DFT results

r2SCAN meta-GGA gives AgInP$_{2}$O$_{7}$ (silver indium diphosphate) [P2$_{1}$/c] an atomic volume of 13 Å³/atom. Experiment gives AgInP2O7 (P21/c) a volume of 12.82 Å³/atom (296 K, diffraction).